Relaxed structures from a DFT study of interstitial Ta in HfSiO4 (I41/amd)

They can include metastable forms and reference structures, such as a clean host or a free molecule. Learned potentials proposed many of the starting structures, and made any amorphous part.

A periodic cell (Hf16O64Si16Ta, charge +3, net moment 2 μB), relaxed in DD-RSH-CAM with forces of up to 0.40 eV/Å left:
97
Lattice="6.5812 -6.5812 5.9708 6.5812 6.5812 5.9708 -6.5812 -6.5812 5.9708" pbc="T T T"
O -1.228 -1.712 2.64
O 1.187 -1.548 2.646
Si -0.051 -1.621 3.74
Hf 3.413 1.701 3.767
O 3.319 -0.436 4.108
O 3.332 -2.852 4.18
O 0.036 -2.826 4.79
O -0.035 -0.388 4.78
Hf 0.039 -4.92 5.193
Si 3.296 -1.612 5.234
O -2.06 -4.791 5.502
O 2.072 -4.929 5.648
O 4.45 -4.927 5.617
O 2.079 1.643 5.552
O 4.496 1.669 5.629
O -4.534 -5.077 6.013
O 2.081 -1.617 6.288
O 4.499 -1.596 6.302
Hf 6.357 4.775 6.608
Si 3.268 -4.921 6.73
Si -3.055 -4.79 6.709
Hf 0.002 -1.637 6.724
Hf 6.582 -1.605 6.724
Si 3.257 1.656 6.671
O -0.016 -6.121 7.119
O -0.011 -3.715 7.127
O 6.428 -3.674 7.099
O 6.605 0.441 7.114
O 6.614 2.827 7.103
O 6.222 -6.087 7.21
Ta -4.938 -6.473 7.458
O -2.934 -6.092 7.712
O 3.307 -6.121 7.806
O -3.136 -3.677 7.827
O 3.302 -3.715 7.798
O 3.264 0.461 7.76
O 3.254 2.859 7.752
Hf 3.264 -8.2 8.217
Si 0.023 -4.921 8.195
Si 6.347 -4.789 8.216
Hf 3.29 -1.637 8.2
Si 6.605 1.63 8.189
Hf -3.067 -8.386 8.317
O -1.116 -8.249 8.647
O 1.244 -8.193 8.627
O 7.777 -1.657 8.616
O -1.208 -1.597 8.623
O 1.21 -1.618 8.636
O 5.365 -1.639 8.643
O 7.826 -5.08 8.909
O 5.386 1.653 9.223
O -1.16 -4.928 9.307
O 1.219 -4.928 9.277
O 7.789 1.653 9.282
O 5.351 -4.791 9.423
Hf 3.35 1.667 9.579
Si 0.081 -8.221 9.724
Hf 3.253 -4.92 9.731
Si -0.005 -1.612 9.69
Si 6.581 -1.646 9.705
Hf 9.846 1.62 9.722
O 3.238 -9.445 10.12
O 3.305 -7.017 10.12
O 3.256 -2.826 10.134
O 9.824 -2.848 10.115
O 3.326 -0.388 10.147
O 9.839 -0.434 10.115
O -0.042 -2.853 10.744
O 0.048 -9.429 10.781
O 0.034 -7.015 10.78
O 6.636 -2.865 10.775
O -0.026 -0.436 10.817
O 6.567 -0.435 10.775
Hf -0.125 -11.461 11.158
Si 3.292 -8.227 11.191
Hf 0.025 -4.961 11.174
Si 3.345 -1.621 11.185
Si 9.791 -1.64 11.171
Hf 6.522 -4.915 11.316
O 2.082 -4.927 11.613
O 4.485 -4.928 11.673
O 10.988 -1.668 12.249
O 2.096 -8.239 12.279
O 4.507 -8.221 12.254
O 4.521 -1.713 12.285
O 8.628 -1.611 12.269
O 2.107 -1.55 12.28
Si 3.266 -4.951 12.707
Hf 6.61 -1.619 12.678
O 6.608 -6.12 13.136
O 6.617 -3.723 13.144
O 3.266 -6.14 13.781
O 3.258 -3.754 13.793
Hf 3.29 -8.187 14.172
Si 6.615 -4.925 14.225
O 5.375 -4.912 15.267
O 7.793 -4.938 15.344

A periodic cell (Hf16O64Si16Ta, charge +1, net moment 2 μB), relaxed in DD-RSH-CAM with forces of up to 0.20 eV/Å left:
97
Lattice="6.5812 -6.5812 5.9708 6.5812 6.5812 5.9708 -6.5812 -6.5812 5.9708" pbc="T T T"
Ta 1.637 0.122 1.492
O -1.235 -1.737 2.671
O 1.201 -1.668 2.687
Si -0.034 -1.668 3.742
Hf 3.355 1.651 3.738
O 3.316 -0.445 4.133
O 3.312 -2.872 4.174
O 0.022 -2.861 4.817
O -0.037 -0.431 4.782
Hf 0.035 -4.949 5.195
Si 3.289 -1.643 5.223
O -2.03 -4.809 5.529
O 2.073 -4.954 5.638
O 4.452 -4.932 5.604
O 2.072 1.62 5.581
O 4.48 1.638 5.63
O -4.47 -5.003 5.844
O 2.077 -1.638 6.288
O 4.49 -1.632 6.3
Si 3.272 -4.946 6.715
Si -3.08 -4.835 6.706
Hf -0.006 -1.659 6.72
Hf 6.575 -1.637 6.707
Si 3.258 1.631 6.688
Hf 6.454 4.833 6.669
O -0.005 -6.142 7.12
O -0.008 -3.736 7.14
O 6.455 -3.707 7.092
O 6.586 0.409 7.121
O 6.593 2.794 7.103
O 6.131 -6.122 7.218
O -2.854 -6.125 7.697
O 3.28 -6.142 7.797
O -3.18 -3.709 7.826
O 3.283 -3.736 7.777
O 3.264 0.434 7.774
O 3.248 2.83 7.77
Hf -3.176 -8.331 8.249
Hf 3.276 -8.231 8.203
Si 0.003 -4.946 8.203
Si 6.354 -4.832 8.212
Hf 3.282 -1.659 8.198
Si 6.587 1.61 8.189
O -1.136 -8.263 8.623
O 1.237 -8.222 8.627
O 5.361 -1.667 8.633
O 7.771 -1.671 8.615
O -1.214 -1.632 8.619
O 1.198 -1.638 8.629
O 7.74 -5 9.079
O 5.372 1.624 9.234
O 1.202 -4.954 9.28
O -1.177 -4.932 9.314
O 7.779 1.622 9.279
O 5.303 -4.808 9.388
Hf 3.317 1.637 9.643
Si 0.047 -8.241 9.705
Hf 3.239 -4.949 9.723
Si 6.573 -1.667 9.699
Si -0.013 -1.642 9.695
Hf 9.855 1.626 9.702
O 3.24 -9.461 10.119
O 3.296 -7.038 10.12
O 3.251 -2.861 10.101
O 9.828 -2.869 10.118
O 9.843 -0.455 10.114
O 3.313 -0.43 10.136
O -0.035 -2.871 10.744
O 0.03 -9.45 10.77
O 0.014 -7.036 10.775
O 6.617 -2.879 10.769
O 6.561 -0.457 10.768
O -0.038 -0.445 10.786
Hf -0.08 -11.51 11.179
Si 3.284 -8.248 11.189
Hf 0.002 -4.955 11.186
Hf 6.54 -4.944 11.244
Si 3.31 -1.667 11.176
Si 9.811 -1.66 11.183
O 2.078 -4.96 11.61
O 4.485 -4.958 11.654
O 2.077 -1.664 12.235
O 4.512 -1.739 12.246
O 2.086 -8.253 12.274
O 4.496 -8.248 12.256
O 10.994 -1.682 12.265
O 8.621 -1.641 12.262
Si 3.27 -4.973 12.699
Hf 6.582 -1.65 12.685
O 6.593 -6.147 13.115
O 6.609 -3.751 13.118
O 3.271 -6.173 13.768
O 3.264 -3.789 13.785
Hf 3.282 -8.22 14.181
Si 6.599 -4.95 14.2
O 7.786 -4.96 15.307
O 5.378 -4.943 15.258

A periodic cell (Hf16O64Si16Ta, charge -3, net moment 2 μB), relaxed in DD-RSH-CAM with forces of up to 0.20 eV/Å left:
97
Lattice="6.5812 -6.5812 5.9708 6.5812 6.5812 5.9708 -6.5812 -6.5812 5.9708" pbc="T T T"
O -1.267 -1.796 2.703
O 1.178 -1.773 2.665
Si -0.032 -1.677 3.716
Hf 3.158 1.673 3.94
O 3.303 -2.822 4.135
O 3.321 -0.425 4.141
O 0.065 -2.849 4.821
O -0.054 -0.451 4.754
Hf 0.216 -4.923 5.221
Si 3.306 -1.634 5.213
O 4.552 -4.956 5.405
O -4.479 -4.839 5.467
O -1.911 -4.767 5.504
O 2.25 -4.931 5.633
O 2.069 1.642 5.778
O 4.49 1.627 5.8
O 4.503 -1.678 6.3
O 2.1 -1.548 6.275
Hf 0.038 -1.661 6.683
Hf 6.581 -1.657 6.707
Hf 6.617 4.993 6.745
Si 3.534 -4.908 6.772
Si 3.279 1.641 6.839
O 0.185 -6.166 7.095
Si -2.212 -4.904 7.077
O 6.599 -3.84 7.141
O 0.249 -3.656 7.135
O 6.612 2.845 7.12
O 6.62 0.407 7.159
O -3.035 -6.302 7.297
Ta -4.941 -5.344 7.456
O 6.32 -6.305 7.657
O 3.104 -6.165 7.831
O -3.312 -3.841 7.787
O 3.043 -3.656 7.787
Si 5.5 -4.903 7.852
O 3.299 0.42 7.871
O 3.281 2.871 7.855
Hf -3.323 -8.182 8.179
Hf 3.272 -8.2 8.233
Si -0.243 -4.907 8.152
Hf 3.252 -1.661 8.241
Si 6.606 1.648 8.198
O 1.197 -8.251 8.636
O -1.206 -8.162 8.612
O -1.213 -1.682 8.623
O 5.379 -1.693 8.611
O 7.789 -1.684 8.605
O 1.19 -1.549 8.648
O 5.408 1.646 9.241
O 1.041 -4.929 9.291
O 7.822 1.649 9.276
O 5.2 -4.756 9.424
O -1.261 -4.954 9.52
O 7.776 -4.841 9.457
Si -0.012 -8.19 9.69
Hf 3.074 -4.923 9.704
Si 6.588 -1.651 9.684
Si -0.016 -1.635 9.71
Hf 9.924 1.662 9.696
Hf 3.334 1.671 9.798
O 3.268 -9.392 10.114
O 3.226 -2.849 10.103
O 9.893 -2.82 10.143
O 9.861 -0.452 10.081
O 3.26 -6.999 10.175
O 3.344 -0.452 10.17
O 6.614 -0.418 10.721
O -0.019 -9.399 10.755
O 0.011 -7.031 10.813
O -0.011 -2.823 10.789
O 6.605 -2.81 10.782
O -0.035 -0.426 10.78
Hf 0.138 -11.489 10.986
Hf 6.538 -4.911 11.098
Si 3.284 -8.233 11.211
Hf -0.05 -4.917 11.2
Si 3.324 -1.678 11.207
Si 9.886 -1.609 11.206
O 2.051 -4.934 11.619
O 4.466 -4.938 11.655
O 4.557 -1.791 12.222
O 2.082 -8.264 12.29
O 4.493 -8.276 12.284
O 2.117 -1.774 12.261
O 8.676 -1.669 12.26
O 11.078 -1.577 12.285
Si 3.267 -4.937 12.697
Hf 6.602 -1.619 12.664
O 6.575 -6.161 13.023
O 6.592 -3.711 13.039
O 3.251 -6.177 13.736
O 3.262 -3.739 13.774
Si 6.593 -4.941 14.056
Hf 3.291 -8.239 14.186
O 5.38 -4.956 15.091
O 7.805 -4.94 15.115

A periodic cell (Hf16O64Si16Ta, charge -3), relaxed in DD-RSH-CAM with forces of up to 0.22 eV/Å left:
97
Lattice="6.5812 -6.5812 5.9708 6.5812 6.5812 5.9708 -6.5812 -6.5812 5.9708" pbc="T T T"
Ta 1.467 1.255 1.352
O -1.256 -1.829 2.712
O 1.232 -1.7 2.708
Si -0.026 -1.677 3.71
Hf 3.275 1.666 3.968
O 3.308 -2.836 4.12
O 3.341 -0.434 4.161
O 0.059 -2.858 4.815
O -0.072 -0.459 4.761
Hf 0.185 -4.934 5.223
Si 3.303 -1.65 5.212
O 4.518 -4.969 5.39
O -4.538 -4.8 5.493
O -1.984 -4.926 5.563
O 2.227 -4.941 5.625
O 2.084 1.646 5.747
O 4.483 1.656 5.791
O 4.492 -1.698 6.305
O 2.089 -1.569 6.259
Hf 0.028 -1.668 6.675
Hf 6.573 -1.63 6.698
Hf 6.718 5.217 6.742
Si 3.5 -4.907 6.764
Si 3.272 1.646 6.837
O 0.215 -6.18 7.098
O 6.541 -3.77 7.144
O 0.207 -3.684 7.114
O 6.653 2.86 7.13
Si -2.249 -4.947 7.152
O 6.595 0.423 7.169
O -3.206 -6.219 7.68
O 3.102 -6.162 7.833
Si 5.462 -4.848 7.85
O -3.302 -3.835 7.818
O 3.003 -3.655 7.784
O 6.243 -6.27 7.857
O 3.303 0.418 7.857
O 3.273 2.869 7.856
Hf -3.294 -8.276 8.186
Hf 3.317 -8.2 8.22
Si -0.226 -4.932 8.154
Hf 3.246 -1.663 8.228
Si 6.593 1.676 8.203
O -1.196 -8.162 8.604
O 1.212 -8.246 8.632
O -1.215 -1.716 8.594
O 5.372 -1.666 8.622
O 7.792 -1.684 8.592
O 1.186 -1.568 8.612
O 1.056 -4.935 9.286
O 7.811 1.645 9.284
O 5.397 1.662 9.271
O 7.906 -4.986 9.384
O 5.206 -4.65 9.428
O -1.228 -4.918 9.538
Si 0.002 -8.165 9.686
Hf 3.082 -4.925 9.693
Si -0.018 -1.657 9.683
Si 6.596 -1.655 9.674
Hf 9.903 1.624 9.68
Hf 3.311 1.666 9.793
O 3.278 -9.415 10.125
O 3.263 -2.848 10.094
O 9.859 -0.471 10.065
O 3.275 -7.011 10.16
O 9.921 -2.838 10.167
O 3.286 -0.448 10.169
O -0.06 -0.422 10.7
O 6.635 -0.435 10.726
O -0.026 -9.367 10.752
O 0.01 -6.998 10.803
O 0.031 -2.826 10.765
O 6.649 -2.832 10.755
Hf 0.056 -11.474 10.931
Hf 6.561 -4.934 11.068
Si 3.283 -8.239 11.203
Hf -0.016 -4.864 11.238
Si 3.337 -1.682 11.197
Si 9.919 -1.605 11.213
O 2.079 -4.949 11.605
O 4.499 -4.965 11.657
O 4.572 -1.677 12.227
O 2.078 -8.265 12.275
O 4.486 -8.286 12.278
O 2.173 -1.853 12.272
O 8.7 -1.68 12.258
O 11.098 -1.509 12.292
Si 3.291 -4.969 12.684
Hf 6.645 -1.627 12.656
O 6.598 -6.165 12.997
O 6.597 -3.717 13.014
O 3.236 -6.199 13.724
O 3.29 -3.768 13.761
Si 6.589 -4.949 14.033
Hf 3.289 -8.263 14.177
O 5.346 -4.978 15.031
O 7.802 -4.945 15.093

A periodic cell (Hf16O64Si16Ta, charge +3, net moment 2 μB), relaxed in HSE06:
97
Lattice="6.5812 -6.5812 5.9708 6.5812 6.5812 5.9708 -6.5812 -6.5812 5.9708" pbc="T T T"
O -1.235 -1.719 2.64
O 1.199 -1.558 2.648
Si -0.051 -1.624 3.74
Hf 3.404 1.695 3.76
O 3.317 -0.428 4.104
O 3.332 -2.857 4.181
O 0.039 -2.836 4.793
O -0.033 -0.382 4.779
Hf 0.039 -4.922 5.192
Si 3.295 -1.609 5.235
O -2.053 -4.789 5.493
O 2.071 1.641 5.546
O 2.068 -4.928 5.647
O 4.459 -4.925 5.616
O 4.502 1.67 5.627
O -4.543 -5.076 6.003
O 2.074 -1.616 6.292
O 4.507 -1.594 6.303
Hf 6.369 4.784 6.614
Si 3.27 -4.921 6.731
Si -3.054 -4.788 6.703
Hf 0.001 -1.634 6.723
Hf 6.583 -1.603 6.723
Si 3.254 1.655 6.67
O -0.019 -6.128 7.116
O -0.013 -3.707 7.125
O 6.429 -3.669 7.099
O 6.606 0.436 7.113
O 6.621 2.834 7.101
O 6.208 -6.099 7.217
Ta -4.937 -6.477 7.459
O -2.92 -6.102 7.706
O 3.31 -6.128 7.809
O -3.137 -3.671 7.827
O 3.304 -3.707 7.8
O 3.261 0.454 7.761
O 3.251 2.866 7.752
Hf 3.267 -8.202 8.215
Si 0.021 -4.921 8.194
Si 6.345 -4.787 8.222
Hf 3.29 -1.634 8.202
Si 6.609 1.632 8.189
Hf -3.079 -8.377 8.311
O -1.121 -8.247 8.647
O 1.25 -8.191 8.623
O 7.784 -1.661 8.614
O -1.216 -1.595 8.622
O 1.218 -1.616 8.633
O 5.358 -1.638 8.642
O 7.835 -5.079 8.919
O 5.38 1.654 9.222
O -1.169 -4.926 9.309
O 1.223 -4.928 9.278
O 7.799 1.655 9.285
O 5.345 -4.789 9.432
Hf 3.345 1.665 9.583
Si 0.083 -8.22 9.725
Hf 3.252 -4.922 9.733
Si -0.003 -1.609 9.69
Si 6.581 -1.647 9.705
Hf 9.85 1.624 9.72
O 3.232 -9.454 10.119
O 3.307 -7.01 10.119
O 9.82 -2.855 10.111
O 3.252 -2.836 10.132
O 3.324 -0.381 10.147
O 9.84 -0.425 10.113
O -0.042 -2.857 10.744
O 0.052 -9.436 10.785
O 0.032 -7.007 10.783
O 6.641 -2.874 10.776
O -0.025 -0.428 10.821
O 6.565 -0.429 10.777
Hf -0.113 -11.467 11.166
Si 3.292 -8.228 11.191
Hf 0.022 -4.958 11.175
Si 3.344 -1.625 11.185
Si 9.789 -1.638 11.17
Hf 6.527 -4.917 11.314
O 2.073 -4.926 11.611
O 4.491 -4.927 11.674
O 10.993 -1.665 12.249
O 2.088 -8.242 12.281
O 4.515 -8.22 12.254
O 4.527 -1.72 12.284
O 2.094 -1.56 12.278
O 8.622 -1.609 12.272
Si 3.263 -4.949 12.707
Hf 6.606 -1.621 12.681
O 6.611 -6.128 13.135
O 6.621 -3.715 13.144
O 3.265 -6.145 13.783
O 3.252 -3.746 13.794
Hf 3.29 -8.184 14.172
Si 6.618 -4.926 14.226
O 5.37 -4.911 15.269
O 7.801 -4.94 15.35

A periodic cell (Hf16O64Si16Ta, charge +1, net moment 2 μB), relaxed in HSE06 with forces of up to 0.30 eV/Å left:
97
Lattice="6.5812 -6.5812 5.9708 6.5812 6.5812 5.9708 -6.5812 -6.5812 5.9708" pbc="T T T"
Ta 1.637 0.141 1.492
O -1.24 -1.74 2.667
O 1.217 -1.662 2.677
Si -0.028 -1.666 3.736
Hf 3.347 1.646 3.736
O 3.316 -0.441 4.127
O 3.314 -2.88 4.173
O 0.025 -2.866 4.814
O -0.034 -0.423 4.779
Hf 0.034 -4.949 5.195
Si 3.289 -1.643 5.223
O -2.029 -4.807 5.527
O 2.069 -4.954 5.638
O 4.463 -4.932 5.602
O 2.065 1.618 5.578
O 4.486 1.637 5.628
O -4.481 -4.999 5.84
O 2.069 -1.639 6.29
O 4.497 -1.632 6.301
Si 3.276 -4.946 6.716
Si -3.085 -4.835 6.708
Hf -0.006 -1.658 6.719
Hf 6.575 -1.634 6.706
Si 3.256 1.629 6.688
Hf 6.456 4.831 6.669
O -0.007 -6.15 7.118
O -0.01 -3.729 7.138
O 6.458 -3.699 7.089
O 6.587 0.404 7.12
O 6.595 2.802 7.1
O 6.131 -6.136 7.217
O -2.854 -6.139 7.699
O 3.283 -6.151 7.8
O -3.182 -3.7 7.829
O 3.285 -3.729 7.78
O 3.264 0.425 7.777
O 3.248 2.837 7.771
Hf -3.179 -8.333 8.249
Hf 3.276 -8.234 8.202
Si -0.001 -4.946 8.202
Si 6.359 -4.833 8.21
Hf 3.281 -1.658 8.2
Si 6.587 1.611 8.19
O -1.145 -8.264 8.623
O 1.243 -8.222 8.624
O 5.353 -1.666 8.632
O 7.778 -1.673 8.612
O -1.222 -1.632 8.618
O 1.206 -1.639 8.627
O 7.753 -4.996 9.082
O 5.364 1.625 9.235
O 1.206 -4.954 9.28
O -1.188 -4.932 9.315
O 7.787 1.625 9.28
O 5.302 -4.807 9.39
Hf 3.311 1.637 9.645
Si 0.047 -8.243 9.705
Hf 3.241 -4.949 9.724
Si 6.573 -1.667 9.7
Si -0.012 -1.643 9.695
Hf 9.858 1.622 9.703
O 3.239 -9.469 10.118
O 3.299 -7.031 10.119
O 3.249 -2.865 10.105
O 9.826 -2.877 10.116
O 3.31 -0.423 10.139
O 9.844 -0.449 10.113
O -0.037 -2.88 10.745
O 0.031 -9.459 10.772
O 0.013 -7.03 10.775
O 6.619 -2.887 10.77
O -0.038 -0.441 10.791
O 6.559 -0.449 10.77
Hf -0.071 -11.515 11.181
Si 3.284 -8.248 11.189
Hf -0.001 -4.959 11.185
Hf 6.546 -4.945 11.243
Si 3.304 -1.666 11.182
Si 9.81 -1.662 11.183
O 2.069 -4.957 11.609
O 4.493 -4.957 11.654
O 2.061 -1.659 12.244
O 4.517 -1.741 12.249
O 2.079 -8.254 12.276
O 4.504 -8.247 12.257
O 11.003 -1.682 12.266
O 8.614 -1.641 12.264
Si 3.27 -4.971 12.699
Hf 6.582 -1.652 12.686
O 6.594 -6.156 13.112
O 6.61 -3.744 13.117
O 3.27 -6.178 13.769
O 3.262 -3.78 13.788
Hf 3.282 -8.216 14.182
Si 6.601 -4.951 14.2
O 7.792 -4.962 15.31
O 5.371 -4.944 15.26

A periodic cell (Hf16O64Si16Ta, charge -3), relaxed in HSE06:
97
Lattice="6.5812 -6.5812 5.9708 6.5812 6.5812 5.9708 -6.5812 -6.5812 5.9708" pbc="T T T"
Ta 1.464 1.248 1.371
O -1.28 -1.862 2.721
O 1.24 -1.726 2.705
Si -0.032 -1.671 3.7
Hf 3.286 1.677 3.969
O 3.313 -2.843 4.117
O 3.337 -0.426 4.145
O 0.058 -2.861 4.814
O -0.069 -0.453 4.765
Hf 0.182 -4.93 5.221
Si 3.306 -1.646 5.205
O 4.516 -4.952 5.374
O -4.563 -4.813 5.517
O 2.223 -4.956 5.62
O -1.991 -4.912 5.551
O 2.075 1.646 5.742
O 4.489 1.645 5.789
O 4.501 -1.685 6.303
O 2.088 -1.563 6.257
Hf 0.029 -1.667 6.667
Hf 6.574 -1.634 6.706
Hf 6.72 5.27 6.734
Si 3.515 -4.929 6.756
Si 3.268 1.644 6.836
O 0.219 -6.187 7.099
Si -2.243 -4.934 7.149
O 0.223 -3.68 7.111
O 6.641 2.866 7.117
O 6.556 -3.76 7.181
O 6.596 0.413 7.17
O -3.214 -6.219 7.659
O 3.085 -6.168 7.839
Si 5.479 -4.893 7.847
O -3.307 -3.824 7.824
O 3.042 -3.657 7.763
O 3.3 0.412 7.86
O 3.272 2.877 7.851
O 6.287 -6.312 8.019
Hf -3.304 -8.268 8.183
Hf 3.31 -8.203 8.225
Si -0.224 -4.932 8.151
Hf 3.253 -1.665 8.22
Si 6.582 1.681 8.197
O 1.213 -8.258 8.632
O -1.206 -8.16 8.6
O -1.218 -1.72 8.582
O 5.365 -1.661 8.624
O 7.803 -1.679 8.6
O 1.199 -1.576 8.597
O 1.065 -4.929 9.282
O 5.381 1.659 9.269
O 7.807 1.652 9.282
O 7.922 -4.958 9.38
O 5.196 -4.622 9.427
O -1.231 -4.935 9.534
Si -0.004 -8.172 9.689
Hf 3.087 -4.927 9.691
Si -0.011 -1.673 9.67
Si 6.597 -1.651 9.677
Hf 9.889 1.632 9.666
Hf 3.304 1.663 9.789
O 3.253 -9.428 10.127
O 3.247 -2.852 10.087
O 9.859 -0.457 10.059
O 3.281 -7.006 10.158
O 9.948 -2.835 10.176
O 3.283 -0.436 10.166
O -0.045 -0.421 10.679
O 6.627 -0.423 10.731
O -0.039 -9.383 10.759
O 0.017 -6.997 10.806
O 0.024 -2.846 10.751
O 6.657 -2.834 10.762
Hf 0.029 -11.488 10.927
Hf 6.559 -4.931 11.069
Si 3.278 -8.243 11.204
Hf -0.01 -4.868 11.242
Si 3.33 -1.679 11.192
Si 9.929 -1.589 11.217
O 2.076 -4.953 11.601
O 4.51 -4.966 11.653
O 4.573 -1.685 12.223
O 2.069 -8.266 12.281
O 4.492 -8.293 12.275
O 2.152 -1.837 12.266
O 8.701 -1.683 12.261
O 11.115 -1.457 12.297
Si 3.293 -4.968 12.679
Hf 6.642 -1.628 12.659
O 6.599 -6.173 12.998
O 6.596 -3.71 13.016
O 3.236 -6.204 13.722
O 3.287 -3.757 13.754
Si 6.593 -4.95 14.034
Hf 3.292 -8.261 14.177
O 5.341 -4.979 15.035
O 7.81 -4.945 15.101

A periodic cell (Hf16O64Si16Ta, charge +3), relaxed in HSE06 with forces of up to 0.18 eV/Å left:
97
Lattice="6.5812 -6.5812 5.9708 6.5812 6.5812 5.9708 -6.5812 -6.5812 5.9708" pbc="T T T"
Ta 1.752 0.102 1.931
O -1.281 -1.741 2.65
O 1.124 -1.652 2.686
Si -0.13 -1.665 3.769
Hf 3.429 1.759 3.787
O 3.12 -0.416 3.951
O 3.348 -2.851 4.142
O -0.027 -2.855 4.828
O -0.063 -0.389 4.759
Hf 0.035 -4.932 5.201
Si 3.235 -1.586 5.16
O -2.1 -4.787 5.49
O 4.496 -4.958 5.629
O 2.083 -4.913 5.637
O 2.095 1.643 5.563
O 4.518 1.649 5.63
O -4.61 -5.197 6.194
O 4.47 -1.511 6.212
O 2.042 -1.606 6.25
Si 3.285 -4.911 6.721
Si -3.091 -4.815 6.712
Hf -0.024 -1.631 6.734
Hf 6.556 -1.597 6.695
Si 3.273 1.655 6.678
Hf 6.443 4.838 6.653
O -0.013 -6.125 7.106
O -0.019 -3.708 7.131
O 6.417 -3.686 7.071
O 6.618 0.442 7.11
O 6.625 2.848 7.1
O 6.367 -6.172 7.29
O -2.848 -6.114 7.695
O 3.275 2.873 7.746
O 3.317 -6.113 7.807
O -3.16 -3.684 7.839
O 3.304 -3.682 7.773
O 3.271 0.455 7.764
Hf -3.052 -8.441 8.193
Hf 3.26 -8.19 8.206
Si 0.023 -4.923 8.194
Si 6.36 -4.779 8.214
Hf 3.267 -1.627 8.182
Si 6.628 1.642 8.186
O -1.111 -8.235 8.621
O 1.251 -8.191 8.613
O 7.766 -1.666 8.602
O -1.221 -1.602 8.639
O 1.205 -1.606 8.618
O 5.337 -1.643 8.614
O 7.765 -4.933 9.107
O 5.398 1.654 9.222
O -1.154 -4.909 9.323
O 1.228 -4.929 9.269
O 7.81 1.661 9.289
O 5.311 -4.785 9.386
Hf 3.369 1.671 9.569
Si 0.08 -8.221 9.711
Hf 3.252 -4.913 9.727
Si 0 -1.607 9.701
Si 6.561 -1.646 9.688
Hf 9.871 1.625 9.713
O 3.206 -9.462 10.124
O 3.296 -7.012 10.118
O 3.192 -2.818 10.139
O 9.84 -2.825 10.129
O 3.295 -0.368 10.147
O 9.845 -0.413 10.108
O 0.051 -9.438 10.772
O 0.032 -7.004 10.768
O 6.63 -2.864 10.769
O -0.001 -2.841 10.769
O 0.003 -0.426 10.832
O 6.555 -0.427 10.76
Hf -0.062 -11.485 11.175
Si 3.269 -8.232 11.189
Hf 0.043 -4.946 11.179
Si 3.297 -1.601 11.195
Si 9.828 -1.605 11.185
Hf 6.55 -4.91 11.276
O 2.087 -4.957 11.602
O 4.509 -4.943 11.65
O 4.541 -1.748 12.232
O 2.066 -8.248 12.279
O 4.492 -8.226 12.26
O 8.644 -1.592 12.269
O 11.04 -1.638 12.251
O 2.114 -1.514 12.374
Si 3.285 -4.999 12.684
Hf 6.618 -1.625 12.664
O 6.624 -6.123 13.121
O 6.642 -3.716 13.133
O 3.28 -6.18 13.771
O 3.259 -3.809 13.774
Hf 3.273 -8.195 14.175
Si 6.636 -4.926 14.219
O 5.393 -4.919 15.266
O 7.82 -4.936 15.355

A periodic cell (Hf16O64Si16Ta, charge -3), relaxed in DD-RSH-CAM with forces of up to 0.17 eV/Å left:
97
Lattice="6.5812 -6.5812 5.9708 6.5812 6.5812 5.9708 -6.5812 -6.5812 5.9708" pbc="T T T"
Ta 1.459 1.252 1.366
O -1.266 -1.841 2.717
O 1.236 -1.703 2.703
Si -0.027 -1.669 3.7
Hf 3.287 1.679 3.981
O 3.313 -2.835 4.119
O 3.341 -0.431 4.153
O 0.062 -2.852 4.81
O -0.07 -0.457 4.761
Hf 0.182 -4.932 5.222
Si 3.306 -1.645 5.207
O 4.511 -4.967 5.376
O -4.569 -4.819 5.509
O -1.995 -4.915 5.561
O 2.226 -4.948 5.623
O 2.087 1.646 5.751
O 4.486 1.648 5.797
O 4.494 -1.686 6.303
O 2.094 -1.569 6.255
Hf 0.029 -1.671 6.666
Hf 6.574 -1.635 6.703
Hf 6.722 5.285 6.731
Si 3.511 -4.928 6.757
Si 3.274 1.646 6.841
O 0.213 -6.183 7.094
O 0.202 -3.69 7.109
O 6.644 2.844 7.12
Si -2.252 -4.947 7.151
O 6.544 -3.769 7.174
O 6.594 0.41 7.175
O -3.223 -6.221 7.65
O 3.095 -6.163 7.837
O -3.294 -3.83 7.825
O 3.045 -3.663 7.77
Si 5.475 -4.877 7.858
O 3.302 0.421 7.864
O 3.276 2.871 7.855
O 6.29 -6.284 8.009
Hf -3.298 -8.272 8.185
Hf 3.313 -8.201 8.226
Si -0.228 -4.938 8.152
Hf 3.25 -1.666 8.223
Si 6.584 1.671 8.2
O 1.21 -8.253 8.633
O -1.197 -8.163 8.602
O -1.213 -1.72 8.583
O 5.372 -1.665 8.626
O 7.796 -1.684 8.597
O 1.192 -1.585 8.594
O 1.06 -4.937 9.278
O 7.803 1.646 9.283
O 5.391 1.659 9.272
O 7.927 -4.958 9.388
O 5.19 -4.623 9.428
O -1.227 -4.928 9.537
Si -0.001 -8.173 9.688
Hf 3.079 -4.926 9.692
Si -0.011 -1.677 9.666
Si 6.598 -1.653 9.675
Hf 9.89 1.629 9.671
Hf 3.303 1.663 9.795
O 3.26 -9.422 10.131
O 3.241 -2.845 10.095
O 9.855 -0.464 10.06
O 3.277 -7.014 10.16
O 9.942 -2.829 10.18
O 3.286 -0.445 10.166
O 0.032 -2.842 10.746
O -0.046 -0.429 10.665
O 6.632 -0.432 10.725
O -0.036 -9.378 10.752
O 0.015 -7.006 10.805
O 6.654 -2.828 10.759
Hf 0.026 -11.488 10.912
Hf 6.56 -4.931 11.065
Si 3.279 -8.241 11.204
Hf -0.01 -4.865 11.239
Si 3.33 -1.677 11.195
Si 9.925 -1.589 11.216
O 2.082 -4.953 11.604
O 4.503 -4.966 11.658
O 4.569 -1.687 12.221
O 2.076 -8.265 12.279
O 4.484 -8.287 12.274
O 2.162 -1.819 12.273
O 8.706 -1.679 12.26
O 11.106 -1.461 12.292
Si 3.293 -4.969 12.681
Hf 6.644 -1.627 12.656
O 6.598 -6.168 12.995
O 6.597 -3.718 13.011
O 3.238 -6.196 13.724
O 3.285 -3.764 13.754
Si 6.592 -4.95 14.027
Hf 3.293 -8.262 14.177
O 5.348 -4.973 15.03
O 7.803 -4.944 15.091
